Calculated properties

Task: estimate the r2SCAN result for RuPb₂ in P4/mmm.
Answer: density 11.94 g/cm³, mean distance to the nearest neighbour 2.884 Å, lattice constant a 3.293 Å, lattice constant c 6.612 Å and mean distance from the Pb site to its 5 nearest neighbours 2.949 Å

Task: estimate the PBEsol result for Mo₅WRu₄ in P4/mmm.
Answer: volume 14.8 Å³ per atom

Task: estimate the PBEsol result for Ni₉GeSb₂ in P4/mmm.
Answer: density of states within about 0.4 eV of the Fermi level 0.695 states/eV per atom, shear modulus (Hill average) 81.14 GPa, Young's modulus (Hill average) 214.5 GPa, elastic constant C11 292.6 GPa, elastic constant C12 154.3 GPa and elastic constant C13 156.1 GPa

Q: What does LDA give for Hf₃PtS₄Te₄ in P2/m (+1% isotropic strain within the (100) plane)?
A: The density of states within about 0.4 eV of the Fermi level is 0.291 states/eV per atom.

Task: estimate the r2SCAN result for silver aluminum disulfide in R3̄m.
Answer: hole mass (harmonic mean over directions) 0.663 m_e

Q: What does HSEsol give for Al₅InN₆ in P2/m?
A: The calculated band gap is 4.75 eV.

Q: What does r2SCAN give for Mn₂Ga₂AlIn in Pmm2 (ordered Pmm2 structure with 100% unlike-atom pairs)?
A: The density of states within about 0.4 eV of the Fermi level is 0.478 states/eV per atom, the spin polarisation near the Fermi level is -21.98 % and the largest spin moment on one atom is 2.777 μB.

Q: What does LDA give for Sc2CrAuC in Cmmm (spins up-up-down)?
A: The density of states within about 0.4 eV of the Fermi level is 0.798 states/eV per atom, the spin polarisation near the Fermi level is -5.55 % and the largest spin moment on one atom is 1.165 μB.

Q: What does PBEsol+DMFT give for VRu₅ZrN₇ in R3m (keeping the VTi₅ZrN₇ lattice)?
A: The largest lasting moment of a d shell in the paramagnet is 0.318 μB, the largest instantaneous moment of a d shell is 1.505 μB and the mass enhancement of the quasiparticles is 1.317.

Task: estimate the r2SCAN result for WTi₂S₂Te₄ in P3m1.
Answer: density of states within about 0.2 eV of the Fermi level 0.441 states/eV per atom

Task: estimate the r2SCAN result for In2CrTeO8 in Cmmm.
Answer: formation energy -1.67 eV per atom

Q: What does r2SCAN give for CaIr₂In₂ in I4/mmm (+2% uniaxial strain parallel to [001])?
A: The mean transverse strain is -0.931 %.

Q: What does PET-OMat-S (machine-learned potential) give for Ag2ZnBr2I2 in P1?
A: The volume is 34.6 Å³ per atom.

Q: What does HSE06 give for hexagonal gallium(III) phosphide (P = 6 GPa)?
A: The calculated band gap is 2.15 eV.
When GaP (P63mc) is measured, the band gap is 2.19 eV (nanostructure, film, 10 K, photoluminescence excitation).

Task: estimate the PBEsol+U result for DyPtPb in F4̄3m (remark: not the ground state).
Answer: calculated band gap 0.00 eV

Task: estimate the vdW-DF3-opt1 result for Zr3TaIn2C2 in P3m1.
Answer: volume 17.3 Å³ per atom